| crystal | symmetry | system | lab value | method | remark | result |
|---|---|---|---|---|---|---|
| Lu2Si2O7(0 1 0) surface | P2_1/c, no. 14 | 15.9 Å thick | - | PBEsol+D3 | - | ionization potential 6.56 eV |
| silver antimonide AgSb3 | R-3m, no. 166 | (10-10) face, 12.1 Å thick | - | LDA | doubtful: it includes the strain energy of another functional's geometry | surface energy 0.70 J/m² |
| indium niobium oxide InNbO4 | P2/c, no. 13 | - | - | HSE12 | - | calculated widest gap near the Fermi level 5.407 eV; calculated gap between filled and empty levels 5.407 eV |
| intermetallic CoFe | Pm-3m, no. 221 | - | volume 11.66 Å³/atom (diffraction) | MEAM (force field) | - | volume 11.7 Å³ per atom |
| scandium zinc carbide Sc3ZnC | Cmcm, no. 63 | - | - | GGA-PBEsol | - | energy of formation -0.41 eV per atom |
| K10PdPtAg2O4 | I4/mmm | - | - | HSE | doubtful: it includes the strain energy of another functional's geometry | energy of formation -0.67 eV per atom |
| tantalum tungsten molybdenum oxide Ta2WMoO11 | R3m, no. 160 | atomically thin sheet, thickness 1 layer | - | optB88-vdW | doubtful | ionization potential 8.79 eV |
| strontium niobium oxide Sr2NbO4 | I4/mmm, no. 139 | (1 0 0) face, 4.0 Å thick | - | HSE | - | density of states within about 0.2 eV of the Fermi level 0.401 states/eV per atom |